HSE06 predicts that GePb₄S₂Se₃ (R-3m, #166) has a cell length a of 4.223 Å, a cell parameter along the c axis of 51.98 Å, a D_calc of 7.463 g cm⁻³, a mean nearest-neighbour distance of 2.957 Å, a shortest bond length from S to its first coordination sphere of 2.981 Å and a longest S–neighbour distance in the first coordination sphere of 2.984 Å.

r2SCAN predicts that Bi₂CoFeO₈ (Cmmm, #65) (+1.5% biaxial strain in the (100) plane) has a cell length a of 6.458 Å, a unit-cell parameter b of 6.629 Å, a cell parameter along the c axis of 6.668 Å, a D_calc of 7.687 g cm⁻³, a mean nearest-neighbour distance of 1.934 Å and a shortest bond length from Bi to its first coordination sphere of 2.146 Å.

Measurements on unstrained CuSb3Zr2 (P-4m2) find a = 3.94 Å (powder X-ray diffraction). PBEsol gives CuSb₃Zr₂ (P-4m2, #115) (-1% biaxial strain in the (001) plane) a cell length a of 3.840 Å, a cell parameter along the c axis of 8.629 Å, a D_calc of 7.979 g cm⁻³, a mean nearest-neighbour distance of 2.841 Å, a shortest bond length from Zr to its first coordination sphere of 2.904 Å and a longest Zr–neighbour distance in the first coordination sphere of 3.079 Å.

HSE06+D3 predicts that C₁₂H₁₂N₂Te₂ (P-1, #2) (at 2 GPa) has a cell length a of 6.498 Å, a unit-cell parameter b of 7.259 Å, a cell parameter along the c axis of 7.413 Å, a D_calc of 2.553 g cm⁻³, a mean nearest-neighbour distance of 1.214 Å and a shortest bond length from C to its first coordination sphere of 1.079 Å.

r²SCAN+rVV10 gives Si7C6Ge (R3m) a cell length a of 3.053 Å, a cell parameter along the c axis of 62.84 Å, a D_calc of 3.352 g cm⁻³, a mean nearest-neighbour distance of 1.918 Å, a shortest bond length from Ge to its first coordination sphere of 2.485 Å and a longest Ge–neighbour distance in the first coordination sphere of 2.485 Å.

r2SCAN predicts that Sr5CaCd4 (P4/mmm) (-2% biaxial strain in the (001) plane) has a cell length a of 3.972 Å, a cell parameter along the c axis of 22.37 Å, a D_calc of 4.366 g cm⁻³, a mean nearest-neighbour distance of 3.505 Å, a shortest bond length from Ca to its first coordination sphere of 3.972 Å and a longest Ca–neighbour distance in the first coordination sphere of 4.158 Å.

r2SCAN gives S₄SeSn₈Te₃ (C2/m, #12) (-2% uniaxial strain along [001]) a cell length a of 14.19 Å, a unit-cell parameter b of 4.300 Å, a cell parameter along the c axis of 14.56 Å, a D_calc of 5.826 g cm⁻³, a mean nearest-neighbour distance of 2.923 Å and a shortest bond length from S to its first coordination sphere of 2.852 Å.

PBEsol gives CoHf₂N₂ (I4/mmm, #139) a cell length a of 3.125 Å, a cell parameter along the c axis of 11.60 Å, a D_calc of 13.02 g cm⁻³ and a mean nearest-neighbour distance of 2.029 Å.

r2SCAN gives BiCl₆V (R-3, #148) a cell length a of 6.330 Å, a cell parameter along the c axis of 17.33 Å, a D_calc of 3.915 g cm⁻³, a mean nearest-neighbour distance of 2.432 Å, a shortest bond length from Bi to its first coordination sphere of 2.739 Å and a longest Bi–neighbour distance in the first coordination sphere of 2.739 Å.

Measurements on AlNb3 (A15, Pm-3n) at ambient pressure find a density of 7.3 g/cm³. Measurements on AlNb3 (Cr3Si type, Pm-3n) at ambient pressure find a = 5.187 Å. r2SCAN predicts that Cr3Si-type AlNb₃ (at 4.5 GPa) has a cell length a of 5.140 Å, a D_calc of 7.478 g cm⁻³, a mean nearest-neighbour distance of 2.646 Å, a shortest bond length from Nb to its first coordination sphere of 2.570 Å, a longest Nb–neighbour distance in the first coordination sphere of 3.147 Å and a volume change of -2.564 %.

r²SCAN+rVV10 predicts that Hf2TaS5Te (P3m1) has a cell length a of 3.581 Å, a cell parameter along the c axis of 18.25 Å, a D_calc of 6.768 g cm⁻³ and a mean nearest-neighbour distance of 2.553 Å.

r2SCAN gives As₄CaIr₄La (P4/mmm, #123) (+1.5% biaxial strain in the (001) plane) a cell length a of 4.104 Å, a cell parameter along the c axis of 11.64 Å, a D_calc of 10.57 g cm⁻³, a mean nearest-neighbour distance of 2.631 Å, a shortest bond length from Ca to its first coordination sphere of 3.269 Å and a longest Ca–neighbour distance in the first coordination sphere of 3.528 Å.